DFT results

With r²SCAN, we obtain for Mg2RuB2 (space group #71) a net magnetization of 0.00 μB/atom.
With r²SCAN, we obtain for MnPt(CN)2 (space group #119) an atomic volume of 13.5 Å^3/atom.
With a test of r2SCAN+U's magnetic order (no splitting calculated), we obtain for LiFeCrF6 (space group #102) a mean altermagnetic spin-splitting energy calculated with the HSE06 hybrid functional of 0.000 eV.
Calculations on magnesium tin nitride (space group #166) with r²SCAN yield an atomic volume of 11.2 Å^3/atom.
Calculations on LiSr2ReN4 (space group #11) with r²SCAN yield a heat of formation of -1.02 eV atom⁻¹.
Calculations on Ba3InB9O18 (space group #176) with r2SCAN+rVV10 yield a bulk modulus B of 69 GPa.
As measured, ZrIrSb (F-43m) has a smallest direct gap of 1.9 eV (powder, diffuse reflectance). With HSE06, we obtain for half-Heusler ZrIrSb a theoretical direct band gap of 2.45 eV.
Calculations on ordered Hg0.8Cd0.2O (space group #5) with HSE06 yield a theoretical band gap of 1.32 eV.
When Rb3Au7 (Cmmm) is measured, the volume is 26.86 Å³/atom (diffraction). Calculations on Rb3Au7 (space group #65) with PBE yield an atomic volume of 28.6 Å^3/atom.
With PBE, we obtain for Gd2InGe2 (space group #127) a shear modulus of 35 GPa and a Young modulus of 89 GPa.
With r2SCAN+rVV10, we obtain for KPdIO5 (space group #74) a heat of formation of -0.78 eV atom⁻¹.
Calculations on Mg2Ru3TaO12 (space group #109) with r²SCAN yield an atomic volume of 10.9 Å^3/atom.
Calculations on NiCr2SiO6 (space group P-1) with r2SCAN+U yield a heat of formation of -2.25 eV atom⁻¹.
With PBE, we obtain for ScBC (space group P63/mmc) a heat of formation of -0.60 eV atom⁻¹.
Calculations on YWN3 (space group P212121) with r²SCAN yield a net magnetization of 0.00 μB/atom.
Calculations on chalcopyrite CuAlS2 (space group I-42d) with r²SCAN yield a high-frequency dielectric constant ε∞ (r2SCAN) of 5.97.
With PBE, we obtain for EuMgIn3 (space group #119) a density ρ of 6.23 g cm⁻³, an energy relative to competing phases of 35 meV/atom, a cohesive energy per atom of 2.38 eV atom⁻¹ and a DOS at the Fermi level of 0.32 per eV per atom.
With r²SCAN, we obtain for KCr2H5 (space group Imm2) a theoretical band gap of 0.00 eV.
Calculations on PbThF6 (space group #150) with r2SCAN+rVV10 yield a reaction energy for hydrolysis to HF of 0.85 eV per H₂O.
Calculations on TiFeCo2P2 (space group I-42d) with r²SCAN yield a density ρ of 6.03 g cm⁻³, an energy relative to competing phases of 177 meV/atom, a cohesive energy per atom of 4.87 eV atom⁻¹ and a DOS at the Fermi level of 0.24 per eV per atom.
Calculations on Sr3SnSe4 (space group #160) with DD-RSH-CAM with spin-orbit coupling yield a theoretical band gap of 1.27 eV.
With r2SCAN+U+rVV10, we obtain for manganese dichloride (space group #122) a maximum local magnetic moment of 4.32 μ_B, a volume magnetization μ0M of 0.00 T and an energy change from FM to the most stable non-FM ordering of -49 meV per magnetic atom.
With r2SCAN+rVV10, we obtain for La2GeI2 (space group #194) a heat of formation of -1.36 eV atom⁻¹.
Calculations on Pt2CdBi (space group #187) with r²SCAN yield an atomic volume of 21.4 Å^3/atom.
With HSE06, we obtain for LiCaYF6 (space group P3) a theoretical direct band gap of 10.42 eV.
With r²SCAN, we obtain for ScZrSn4 (space group #109) a net magnetization of 0.00 μB/atom.
With PBEsol, we obtain for La2SnTe3 (space group P-4m2) an atomic volume of 30.4 Å^3/atom.
Calculations on ordered In0.5Al0.5P (space group #122) with r²SCAN yield a density ρ of 3.69 g cm⁻³, an energy relative to competing phases of 0 meV/atom and a cohesive energy per atom of 3.75 eV atom⁻¹.
Calculations on KBeAs (space group #187) with r²SCAN yield a heat of formation of -0.53 eV atom⁻¹.
Calculations on thallium gallium ditelluride (space group #62) with r²SCAN yield a density ρ of 6.51 g cm⁻³ and a cohesive energy per atom of 2.77 eV atom⁻¹.
With r²SCAN, we obtain for CuCr2Se3Cl (space group #166) a heat of formation of -0.80 eV atom⁻¹.
With r2SCAN+U, we obtain for MgV3O4 (space group #123) a heat of formation of -2.34 eV atom⁻¹.